HSE06 run on monoclinic Zr2Co2FeNi [C2/m, #12] finished: computed VBM–CBM gap = 0.0 eV
HSE06 run on TiGeSi [Cmmm] finished: computed VBM–CBM gap = 0.0 eV
HISS run on rhombohedral Sn3Si4C3 [R3m, #160] finished: computed VBM–CBM gap = 0.0 eV
AK13 run on tetragonal magnesium boron nitride [P4/mmm, #123], biaxial ε∥ = -2%, (001) plane finished: computed VBM–CBM gap = 1.8 eV
HSE06+D3(BJ) run on rhombohedral Sn3SeS5 [R3, #146] finished: computed VBM–CBM gap = 2.0 eV
HSE06 run on SnPb3SeTe3 [R3m] finished: computed VBM–CBM gap = 0.6 eV
HSE06 run on cubic perovskite LAO finished: computed VBM–CBM gap = 4.9 eV [experiment: LaAlO3 (perovskite, R-3c): band gap 5.6 eV]
HSE06 run on orthorhombic Hf2Ti2CN3 [Pmm2, #25] finished: computed VBM–CBM gap = 0.0 eV
GW (G0W0 from PBEsol) run on InGaN2 [P3m1], -1% uniaxial strain along [0001] finished: computed VBM–CBM gap = 1.1 eV [experiment: In0.5Ga0.5N (alloy, wurtzite, P63mc): band gap 1.75 eV (film, 295 K, optical absorption)]
PBEsol run on tetragonal Al3P2As [I-4m2, #119], biaxial ε∥ = +1%, (001) plane finished: computed VBM–CBM gap = 1.3 eV
HISS run on rhombohedral AgRhS2 [R-3m, #166], constrained to the AuRhS2 lattice finished: computed VBM–CBM gap = 2.3 eV
HISS run on hexagonal Mg3In [P63/mmc, #194] finished: computed VBM–CBM gap = 0.0 eV [experiment: Mg3In (AuCu3 type, Pm-3m): band gap 0 eV (a metal, no gap)]
optB88-vdW run on monoclinic SrCa2Cd3Se6 [C2, #5] finished: computed VBM–CBM gap = 1.1 eV
GW (G0W0 from PBEsol) run on B2 ruthenium monosilicide finished: computed VBM–CBM gap = 0.0 eV [experiment: RuSi (P213): band gap 0.31 eV (activated resistivity)]
DD-r2SCANH run on K2AcLaS4 [P2/m] finished: computed VBM–CBM gap = 4.5 eV
mBEEF run on AgTlSe2 [R-3m], +1.2% biaxial strain in the (11-20) plane finished: computed VBM–CBM gap = 0.0 eV [experiment: unstrained AgTlSe2 (phase not stated): band gap 0.72 eV]
r2SCAN+rVV10 run on tetragonal zinc germanium arsenide [P-4m2, #115] finished: computed VBM–CBM gap = 0.0 eV [experiment: ZnGeAs2 (chalcopyrite, I-42d): band gap 1.15 eV (300 K)]
optB86b-vdW run on monoclinic Ca2N2F [C2/c, #15] finished: computed VBM–CBM gap = 0.0 eV
PBEsol0 run on tetragonal YScPt2Sb2 [P-4m2, #115] finished: computed VBM–CBM gap = 1.6 eV
DD-PBE0 run on monoclinic GaSeCl [P21/m, #11] finished: computed VBM–CBM gap = 3.7 eV
LDA run on tetragonal WAl [P4/mmm, #123], constrained to the TiAl lattice finished: computed VBM–CBM gap = 0.0 eV
LDA run on tetragonal TiGe3 [I4/mmm, #139] finished: computed VBM–CBM gap = 0.0 eV
LDA run on Mg2PN3 [Cmc21], -0.5% uniaxial strain along [001] finished: computed VBM–CBM gap = 3.6 eV [experiment: unstrained Mg2PN3 (Cmc21): band gap 5.3 eV (powder, N K-edge X-ray emission and absorption spectroscopy)]
r2SCAN run on In2AlPSb2 [P1] finished: computed VBM–CBM gap = 0.7 eV